{"formula": "HfCo3", "sg": "Pm-3m", "xc": "r2SCAN meta-GGA", "volume [A^3/atom]": 13}
{"formula": "CaCN2", "sg": "R-3m", "experiment": "volume 14.54 Å³/atom (diffraction)", "xc": "HSE06 hybrid DFT", "volume [A^3/atom]": 15}
{"formula": "Cu1 O1 (031) surface", "sg": "P21/c, No. 14", "xc": "r2SCAN+U+rVV10", "remark": "perhaps lowered by a distortion", "E_surf [J m-2]": 1.8}
{"formula": "Cu1 Pb1 Pt6 (111) surface", "sg": "Fm-3m, No. 225", "xc": "r2SCAN+rVV10", "E_surf [J m-2]": 1.6}
{"formula": "CaPd2Si2", "sg": "I4/mmm", "xc": "r2SCAN meta-GGA", "formation energy per atom [eV/atom]": -0.8}
{"formula": "In2 O7 Pt2", "sg": "Fd-3m, No. 227", "xc": "r2SCAN meta-GGA", "formation energy per atom [eV/atom]": -1.3}
{"formula": "B2 C2 Mg1 (100) surface", "sg": "Pbcn, No. 60", "xc": "r2SCAN meta-GGA", "E_vac − EF [eV]": 2.7}
{"formula": "matlockite (PbClF)", "sg": "P4/nmm", "experiment": "formation enthalpy -534.7 kJ/mol, or -1.847 eV/atom (298 K)", "xc": "r2SCAN+rVV10", "formation energy per atom [eV/atom]": -2.1}
{"formula": "Ca1 Ga2 Pd2", "sg": "P4/nmm, No. 129", "xc": "r2SCAN meta-GGA", "formation energy per atom [eV/atom]": -0.8}
{"formula": "Al1 As2 Ga1 O8", "sg": "P-31m, No. 162", "xc": "r2SCAN+rVV10", "volume [A^3/atom]": 9}
{"formula": "Na1 O3 Ta1", "sg": "R-3c, No. 167", "experiment": "Na1 O3 Ta1 (Pnma): volume 11.74 Å³/atom (diffraction)", "xc": "r2SCAN+U", "volume [A^3/atom]": 12}
{"formula": "Cd1 H4 K2", "sg": "Pnma, No. 62", "xc": "G0W0 with the Bethe-Salpeter equation (from r2SCAN)", "theoretical optical band gap (G0W0-BSE) [eV]": 5.52, "lowest G₀W₀-BSE excitation energy at Q = 0 [eV]": 5.55, "theoretical excitonic binding energy entering the optical bandgap [eV]": 0.83}
{"formula": "Cs2 O2 Ra1", "sg": "R-3m, No. 166", "xc": "r2SCAN+rVV10", "K0 [GPa]": 21}
{"formula": "Ti3V2Si3", "sg": "P63/mcm", "case": "(10-11) surface", "xc": "r2SCAN meta-GGA", "E_surf [J m-2]": 2.5}
{"formula": "Hf1 O4 Sr2", "sg": "Pbam, No. 55", "xc": "HSE06 hybrid DFT", "formation energy per atom [eV/atom]": -3.2}
{"formula": "Li1 Mg1 N2 Y1", "sg": "P3m1, No. 156", "xc": "HSE06 hybrid DFT", "theoretical electronic band gap [eV]": 3.2}
{"formula": "CaSi4O9", "sg": "P321", "xc": "r2SCAN meta-GGA", "position of the hole polaron level relative to the valence band edge [eV]": 3.37, "self-trapping energy EST of a hole [eV]": 1.31, "O-centered hole polaron level depth [eV]": 3.37}
{"formula": "Ge23 Hf7 Nb42", "sg": "Pm, No. 6", "xc": "r2SCAN meta-GGA", "formation energy per atom [eV/atom]": -0.4}
{"formula": "Mo2 S2 Se4 Si1", "sg": "Pc, No. 7", "xc": "r2SCAN meta-GGA", "theoretical electronic band gap [eV]": 1.0}
{"formula": "Al10 B1 Zn6", "sg": "R-3m, No. 166", "xc": "r2SCAN meta-GGA", "theoretical electronic band gap [eV]": 0.0}
{"formula": "Ga4 In1 Li1 Rh4", "sg": "P4/m, No. 83", "xc": "r2SCAN+rVV10", "rigidity modulus [GPa]": 52, "Young's modulus [GPa]": 141}
{"formula": "Ge2 Hf1", "sg": "P-4m2, No. 115", "xc": "r2SCAN meta-GGA", "density [g cm⁻³]": 9.92, "cohesive energy (E_coh) [eV/atom]": 5.10, "electronic DOS g(EF) [per eV per atom]": 0.372}
{"formula": "Al1 Se1 (0001) surface", "sg": "R3m, No. 160", "xc": "r2SCAN+rVV10", "E_surf [J m-2]": 0.1}
{"formula": "Cu2 Rb1 S4 Ta1", "sg": "C2/m, No. 12", "xc": "r2SCAN meta-GGA", "formation energy per atom [eV/atom]": -0.9}
{"formula": "Ba3 O19 V6", "sg": "P1, No. 1", "xc": "G0W0 with spin-orbit coupling", "theoretical electronic band gap [eV]": 3.9}
{"formula": "Ni1 Pt1 Sn2 Th2", "sg": "P-4m2, No. 115", "xc": "r2SCAN+rVV10", "magnetic moment [μ_B/atom]": 0.0}
{"formula": "LT-ZrMo2O8", "experiment": "ZrMo2O8 (α, P-31c): bulk modulus 17 GPa", "xc": "r2SCAN meta-GGA", "K0 [GPa]": 58}
{"formula": "Mo2 O14 Ta2 W1", "sg": "Pmn21, No. 31", "xc": "r2SCAN+rVV10", "K0 [GPa]": 164}
{"formula": "LiAlNb2TeSe3Cl3", "sg": "R3", "xc": "optB86b-vdW", "magnetic moment [μ_B/atom]": 0.0}
{"formula": "In2Ta4N3", "sg": "P-6m2", "xc": "HSEsol", "magnetic moment [μ_B/atom]": 0.0}
{"formula": "O6 Ti3 V1 (10-14) surface", "sg": "R3, No. 146", "xc": "r2SCAN meta-GGA", "E_surf [J m-2]": 1.5}
{"formula": "Ag3 Au2 K1", "sg": "P6/mmm, No. 191", "xc": "r2SCAN meta-GGA", "density [g cm⁻³]": 9.65, "cohesive energy (E_coh) [eV/atom]": 2.86, "electronic DOS g(EF) [per eV per atom]": 0.229}